Computed values

PBEsol predicts that substitutional As on the N site (next to 3 Hf and 3 Zr) in HfZrTiN3 in P3m1 (1-in-12 replacement) (remark: doubtful: it includes the strain energy of another functional's geometry) has a substitution energy of 5.93 eV. PBEsol predicts that substitutional C on the N site (site 2 of 8) in GeSi2N4 in Pm (6.25% C doping) has a total magnetization of the cell of 1 μ_B and a maximum local spin moment of 0.355 μ_B. PBEsol gives CoPd3Ag5Sn3 in P3m1 (remark: doubtful: the cell and its end members may not have kept one structure) a formation energy referenced to the P3m1 phases of Co4Ag5Sn3 and Pd4Ag5Sn3 of 19.96 meV/atom. PBE gives CoAl (cobalt aluminide) in C2/m a shortest interatomic distance d_min of 2.404 Å. PET-OMat-S (machine-learned potential) gives a (11-20) slab of YAlO3 (yttrium orthoaluminate) in R-3c (8.0 Å thick film) a surface energy of 1.21 J m⁻². PW91 predicts that K3SbS4 (potassium thioantimonate) in I-43m has a computed direct band gap of 2.239 eV. MS2 predicts that rock salt cesium chloride(110) (12.2 Å thick film) has an electron affinity (EA) of 0.87 eV. r2SCAN predicts that substitutional Se on the S site in cattierite (cobalt disulfide) (12.5% Se doping) has a DOS near E_F (about ±0.4 eV) of 0.310 states/eV per atom, a spin polarisation of the electronic states near the Fermi level of 99.84 % and a maximum local spin moment of 1.181 μ_B. r2SCAN+D3(BJ) gives a free-standing 2D crystal of BiTeI (bismuth telluride iodide) in P3m1 (1-layer) an average nearest-neighbor distance ⟨d_NN⟩ of 3.118 Å, an out-of-plane distance between the outermost atoms of 3.784 Å and a lattice constant a of 4.365 Å. PW91 predicts that a neutral Ga-on-Zr antisite defect in Zr2Ga in I4/mcm (24-site supercell) has a DOS near E_F (about ±0.4 eV) of 0.970 states/eV per atom. PET-OMat-S (machine-learned potential) gives Pb5Sn2S4Se3 in Imm2 a heat of formation of -0.51 eV atom⁻¹. PET-OMAD-S (machine-learned potential) gives marcasite iron(II) disulfide(010) (13.5 Å thick film) a surface energy of 1.40 J m⁻². r2SCAN gives wurtzite cadmium selenide(10-10) (3.8 Å thick film) an average nearest-neighbor distance ⟨d_NN⟩ of 2.578 Å, a film thickness (nucleus to nucleus) of 1.859 Å and a shortest interatomic distance d_min of 2.578 Å. When undoped GaP (zincblende, F-43m) is measured, the band gap is 2.27 eV (300 K). HSE06@PBE gives a neutral O interstitial defect in GaP (gallium(III) phosphide) in R-3m (28-site supercell) a computed largest energy gap near the Fermi level of 1.732 eV and a computed gap between the highest occupied and lowest unoccupied levels of 1.732 eV. PET-MAD-S 1.6 (machine-learned potential) gives a neutral Te vacancy (site 2 of 2) in Tl2Ga2SeTe3 in Fmm2 (32-atom cell, from the pure elements) a defect formation energy of 2.29 eV. r2SCAN gives substitutional vanadium on the Ti site (site 1 of 3) in Ti3Ta3Al2C4 in P3m1 (16.7% V doping) a DOS near E_F (about ±0.4 eV) of 0.360 states/eV per atom. HSE06@PBE predicts that a thin (10-10)-oriented layer of SiO2 (silicon dioxide) (thickness ~7 Å, Se replacing the outermost O atoms) has a computed E_gap of 2.56 eV. As measured, GaSe (phase not stated) has an electron affinity of 3.35 eV. LDA predicts that a free-standing 2D crystal of GaSe (gallium(II) selenide) in P-6m2 (1-layer) has an electron affinity (EA) of 4.22 eV. LDA gives a sheet of ZrNBr in Pmmn (3 layers) an ionisation energy of 6.63 eV. When Ca3GeO (Pm-3m) is measured, the volume is 21.14 Å³/atom (diffraction). PBE gives cubic inverse perovskite Ca3GeO an average volume per atom of 21.3 Å³/atom. rev-vdW-DF2 predicts that a neutral S-on-Se antisite defect (site 2 of 2) in ordered SnS1.5Se0.5 in Cm (24-site supercell) has a computed largest energy gap near the Fermi level of 0.964 eV and a computed gap between the highest occupied and lowest unoccupied levels of 0.964 eV. r2SCAN gives CdNiSe2(11-20) in R3m (6.1 Å thick film) a computed E_gap of 0.00 eV. PET-OMat-S+D3(BJ) (machine-learned potential) gives tetragonal silicon disulfide(110) (8.0 Å thick film) a surface energy of 0.77 J m⁻². PBEsol predicts that ordered Ga0.5Al0.5Sb in P-4m2 has a lattice constant a of 4.343 Å, a lattice parameter c of 6.139 Å, a ρ_calc of 4.880 g cm⁻³, an average nearest-neighbor distance ⟨d_NN⟩ of 2.656 Å and a Sb–neighbour distance averaged over the 4 closest atoms of 2.659 Å.